Simulation summary

Ga2CaO4 (space group Pna2_1) / HSEsol / cell length a 10.253 Å / b-axis lattice constant 7.675 Å / cell parameter along the c axis 9.072 Å; vs lab value: a = 10.189, b = 7.725, c = 9.032 Å (diffraction, on the paper's own axes)
claudetite (As2O3) (space group P2_1/c) / r2SCAN / cell length a 4.579 Å / b-axis lattice constant 13.158 Å / cell parameter along the c axis 6.827 Å / crystallographic angle β 127.62 degrees; vs lab value: a = 4.546, b = 13.001 Å (X-ray diffraction, on the paper's own axes)
Ni2Ti4O (space group Fd-3m) / B3LYP / cell length a 11.376 Å; vs lab value: a = 11.328 Å (X-ray and neutron powder diffraction)
BaEu2ZnO5 (space group Pnma) / r²SCANh / cell length a 12.496 Å / b-axis lattice constant 5.769 Å / cell parameter along the c axis 7.175 Å; vs lab value: a = 12.536, b = 5.791, c = 7.179 Å (diffraction, on the paper's own axes)
CdEuGeS4 (space group Ama2) / HSE06+D3 / cell length a 10.103 Å / b-axis lattice constant 10.018 Å / cell parameter along the c axis 6.389 Å
rock-salt SrS / PBEsol / cell length a 5.970 Å; vs lab value: a = 6.02 Å (diffraction)
KAg11V4O16 (space group Pbca) / PBE0 / cell length a 10.452 Å / b-axis lattice constant 17.167 Å / cell parameter along the c axis 10.743 Å
Pr2Te4O11 (space group C2/c) / vdW-DF3-opt2 / cell length a 12.710 Å / b-axis lattice constant 5.242 Å / cell parameter along the c axis 16.338 Å / crystallographic angle β 106.43 degrees
fluorite-type SrCl2 (space group Fm-3m) / r2SCAN / cell length a 6.995 Å; vs lab value: a = 7 Å (cubic)
EuK2GeSe5 (space group P2_1/c) / r2SCAN / cell length a 11.836 Å / cell parameter along the c axis 8.885 Å / crystallographic angle β 90.31 degrees
MnP-type PtSi / PBE+D3 / cell length a 5.582 Å / b-axis lattice constant 3.591 Å / cell parameter along the c axis 5.932 Å; vs lab value: a = 5.595, b = 3.603, c = 5.932 Å (diffraction, on the paper's own axes)
C15 LaRu2 (space group Fd-3m) / SCAN / cell length a 7.651 Å; vs lab value: a = 7.704 Å (powder, 293 K, X-ray diffraction)
GdCd4O10B3 (space group Cm) / r2SCAN / cell length a 7.934 Å / b-axis lattice constant 15.711 Å / cell parameter along the c axis 3.528 Å / crystallographic angle β 100.12 degrees
Sr2V3O18Se5 (space group Pnma) / PBEsol / cell length a 16.568 Å / b-axis lattice constant 10.626 Å / cell parameter along the c axis 9.040 Å; vs lab value: a = 16.921, b = 10.644, c = 9.059 Å (293 K, diffraction, on the paper's own axes)
spinel Cr2HgSe4 / r2SCAN / cell length a 10.828 Å; vs lab value: a = 10.743 Å (spinel)
anatase (TiO2) / PBEsol / cell length a 3.770 Å / cell parameter along the c axis 9.553 Å; vs lab value: a = 3.78, c = 9.51 Å (anatase, single crystal)
Nb3Se5Cl7 (space group P2_1/m) / PBEsol / cell length a 7.979 Å / b-axis lattice constant 12.530 Å / cell parameter along the c axis 8.272 Å / crystallographic angle β 110.14 degrees
B2 RuTi (space group Pm-3m) / BEEF-vdW / cell length a 3.087 Å; vs lab value: a = 3.06 Å
K2ReH9 (space group P-62m) / BLYP / cell length a 9.757 Å / cell parameter along the c axis 5.728 Å; vs lab value: a = 9.61, c = 5.51 Å (single crystal, X-ray diffraction)
L12 CrPt3 (space group Pm-3m) / revTPSS / cell length a 3.865 Å; vs lab value: a = 3.874 Å (quoted Cr-Cr distance along the cube edge)
CaI2 (space group P-3m1) / HSEsol / cell length a 4.462 Å / cell parameter along the c axis 7.151 Å; vs lab value: a = 4.48, c = 6.96 Å (diffraction)
1T-PtS2 (space group P-3m1) / r²SCAN+D3 / cell length a 3.552 Å / cell parameter along the c axis 5.088 Å; vs lab value: a = 3.55 Å (CdI2 type)
B20 FeGe / MS2 / cell length a 4.597 Å; vs lab value: a = 4.689 Å (diffraction)
SnIrZr (space group P-62c) / r2SCAN / cell length a 7.343 Å / cell parameter along the c axis 7.405 Å; vs lab value: a = 7.321, c = 7.322 Å (single crystal, single-crystal X-ray diffraction)
CaC2-type LuC2 / PBEsol / cell length a 3.519 Å / cell parameter along the c axis 6.001 Å; vs lab value: a = 3.563, c = 5.964 Å (CaC2 type, 297 K, neutron diffraction)
hemimorphite (Zn4Si2O7(OH)2·H2O) / PBE0 / cell length a 8.465 Å / b-axis lattice constant 10.740 Å / cell parameter along the c axis 5.121 Å; vs lab value: a = 8.367, b = 10.73, c = 5.115 Å (diffraction, on the paper's own axes)
B11 AgZr (space group P4/nmm) / HSE06 / cell length a 3.485 Å / cell parameter along the c axis 6.618 Å; vs lab value: a = 3.47 Å (TiCu type (B11))
TmIn3 (space group Pm-3m) / HSE06 / cell length a 4.592 Å; vs lab value: a = 4.549 Å (diffraction)
CuSiO3·H2O (space group R-3) / vdW-DF3-opt2 / cell length a 14.635 Å / cell parameter along the c axis 7.780 Å; vs lab value: a = 14.61, c = 7.8 Å (dioptase (phenacite type), 298 K, X-ray diffraction)
rock-salt UO / HSE06+D3 / cell length a 4.822 Å; vs lab value: a = 4.92 Å (NaCl type, 298 K)
gamma AlTi / AM05 / cell length a 2.797 Å / cell parameter along the c axis 4.032 Å; vs lab value: AlTi (tetragonal P4/mmm): a = 2.831, c = 4.067 Å (phase in multiphase Ta-doped Ti-Al alloy, XRD Rietveld refinement)
half-Heusler SnPtTi / RPBE / cell length a 6.272 Å; vs lab value: a = 6.16 Å (diffraction)